DFT results

| Compound | Space group | measured | Functional | Remark | Result |
|---|---|---|---|---|---|
| diiridium trisulfide (Ir2S3) | Pbcn, #60 | formation enthalpy = -234 kJ/mol | HSE06+D3 | - | formation energy -0.63 eV/atom |
| Y3Fe5O12 | Ia-3d | a = 12.38 Å (garnet, 298 K) | r²SCAN+D4 | - | lattice constant a 12.324 Å |
| barium zinc diphosphate (BaZnP2O7) | P-1, #2 | - | HSE06 | - | lattice constant a 5.328 Å; lattice constant b 7.506 Å; lattice constant c 7.604 Å; cell angle α 102.76 degrees; cell angle β 93.07 degrees; cell angle γ 94.14 degrees |
| barium magnesium niobium oxide (Ba3MgNb2O9) | P-3m1, #164 | - | r2SCAN | of the electrons alone, at long wavelengths | refractive index 2.12; birefringence 0.0333 |
| rhombohedral elemental bismuth | - | volume = 35.39 Å³/atom (diffraction) | r²SCAN+D3 | - | volume 35.5 Å³/atom |
| marshite (copper monoiodide) | - | highest zone-centre phonon = 133 cm⁻¹ (single crystal, 80 K, Raman) | SCAN | without LO-TO splitting | highest zone-center phonon frequency 125 cm-1 |
| cubic boron monoarsenide | F-43m, #216 | - | r²SCANh | - | electronic permittivity 8.95 |
| A15 trichromium silicide | - | a = 4.564 Å (A15, X-ray diffraction) | PBE+D3 | - | lattice constant a 4.468 Å |
| RhSn2 | I4/mcm, #140 | volume = 19.25 Å³/atom (diffraction) | rVV10 | - | volume 20.9 Å³/atom |
| Na2Zn3(SeO3)4 | C2/c, #15 | - | HSEsol | - | calculated band gap 5.21 eV |
| sodium nitrite (NaNO2) | Imm2, #44 | - | HSE06+D3 | - | elastic constant C33 73.0 GPa; elastic constant C44 15.0 GPa; elastic constant C66 10.4 GPa |
| rutile iron difluoride | - | volume = 12.16 Å³/atom (diffraction) | B3LYP | - | volume 12.5 Å³/atom |